Computed values

Task: estimate the SevenNet-0 (machine-learned potential) result for orthorhombic Ta3Cu2AuZn6 (space group Cmmm) (remark: doubtful: it relaxed to a cell whose proportions differ from the given one's by over 8%).
Answer: V/N 15.3 Å^3/atom

Q: What does DFT-r2SCAN give for orthorhombic MgZr2N3 (space group Pnma)?
A: The V/N is 11.6 Å^3/atom.

Q: What does r2SCAN+D3(BJ) give for monoclinic InSiTe3 (space group C2/m)?
A: The V/N is 31.6 Å^3/atom.

Task: estimate the DFT-HSE06 result for tetragonal ordered Ba2.5Sr0.5LaIn4 (space group I4/mmm).
Answer: V/N 36.2 Å^3/atom

Task: estimate the PET-OMat-S (machine-learned potential) result for InGaAl2S6 (space group R3).
Answer: V/N 19.0 Å^3/atom

Task: estimate the PET-MAD-S 1.6 (machine-learned potential) result for Ir.
Answer: V/N 14.3 Å^3/atom
In experiments on Ir (Fm-3m), the volume is 14.15 Å³/atom (diffraction).

Q: What does DFT-r2SCAN give for hexagonal MoPd5 (space group P-62m)?
A: The V/N is 14.9 Å^3/atom.

Q: What does MACE-MPA-0 (machine-learned potential) give for AgMnZrS4 (space group Imma) (remark: not the ground state)?
A: The V/N is 21.2 Å^3/atom.

Task: estimate the r2SCAN+rVV10 result for Ga-III (space group I4/mmm).
Answer: V/N 17.6 Å^3/atom
Experiment gives Ga (Cmcm) a volume of 18.63 Å³/atom (220 K, diffraction).

Task: estimate the DFT-HSE06 result for orthorhombic ordered Li2BaAs1.5P0.5 (space group Amm2).
Answer: V/N 21.3 Å^3/atom

Task: estimate the DFT-PBEsol result for orthorhombic Pt10LiPdAg4 (space group Cmmm) (remark: doubtful: it relaxed to a cell whose proportions differ from the given one's by over 8%).
Answer: V/N 15.1 Å^3/atom

Task: estimate the PET-OMAD-S+D3(BJ) (machine-learned potential) result for BaSe2 (space group C2/c).
Answer: V/N 29.7 Å^3/atom
As measured, it has a volume of 33.10 Å³/atom (diffraction).

Q: What does PET-OMat-S (machine-learned potential) give for tetragonal NbFeNi2 (space group I4/mmm)?
A: The V/N is 12.7 Å^3/atom.

Task: estimate the MACE-MPA-0 (machine-learned potential) result for tetragonal La3GaO (space group P4/mmm) (remark: doubtful: it relaxed to a cell whose proportions differ from the given one's by over 8%).
Answer: V/N 24.3 Å^3/atom

Q: What does PET-OMAD-S (machine-learned potential) give for Pb3CdSSe3 (space group P4mm)?
A: The V/N is 26.3 Å^3/atom.

Q: What does DFT-r2SCAN give for trigonal MnFePdNi (space group P3m1) (remark: doubtful)?
A: The V/N is 13.1 Å^3/atom.

Task: estimate the DFT-r2SCAN result for monoclinic ordered In0.75Ga0.25P0.25As0.75 (space group Cm).
Answer: V/N 26.4 Å^3/atom

Q: What does N12 give for monoclinic ordered Ga0.4Al0.6Sb0.8P0.2 (space group Cm)?
A: The V/N is 26.6 Å^3/atom.

Q: What does DFT-r2SCAN give for monoclinic KAsF4 (space group C2)?
A: The V/N is 16.8 Å^3/atom.

Task: estimate the DFT-r2SCAN result for rhombohedral BaMoF6 (space group R-3).
Answer: V/N 23.5 Å^3/atom

Q: What does DFT-r2SCAN give for monoclinic ordered Mg0.25Hg0.25Zn0.5Te0.25Se0.75 (space group Cm)?
A: The V/N is 26.6 Å^3/atom.

Q: What does DFT-r2SCAN give for trigonal Ti3TaGa2C2 (space group P3m1)?
A: The V/N is 13.7 Å^3/atom.

Q: What does DFT-r2SCAN give for orthorhombic ordered In0.75Al0.25P0.5Sb0.5 (space group Cmm2)?
A: The V/N is 28.7 Å^3/atom.

Task: estimate the r2SCAN+D3(BJ) result for monoclinic ordered Zr0.5Ti0.5SnTe4 (space group C2/m).
Answer: V/N 31.4 Å^3/atom

Task: estimate the r2SCAN+rVV10 result for tetragonal Zr8Ga3Co (space group P422).
Answer: V/N 19.7 Å^3/atom

Task: estimate the DFT-r2SCAN result for tetragonal ordered CdSe0.5Te0.5 (space group I-42d).
Answer: V/N 31.9 Å^3/atom

Q: What does MACE-MPA-0 (machine-learned potential) give for cubic Ba4SO3 (space group P-43m)?
A: The V/N is 30.3 Å^3/atom.

Task: estimate the TM result for tetragonal HgS (space group P42/mnm).
Answer: V/N 27.2 Å^3/atom
When HgS (F-43m) is measured, the volume is 25.05 Å³/atom (diffraction).

Q: What does MACE-MPA-0 (machine-learned potential) give for AcOCl (space group P4/nmm)?
A: The V/N is 21.8 Å^3/atom.
Experiment gives it a volume of 21.31 Å³/atom (diffraction).

Q: What does DFT-r2SCAN give for cubic RhAsTe (space group P213)?
A: The V/N is 19.9 Å^3/atom.

Q: What does MACE-MPA-0 (machine-learned potential) give for hexagonal HfNi2Cu3 (space group P6/mmm)?
A: The V/N is 13.3 Å^3/atom.

Task: estimate the PET-MAD-S 1.6 (machine-learned potential) result for tetragonal ordered HgSe0.2Te0.8 (space group I-4).
Answer: V/N 34.3 Å^3/atom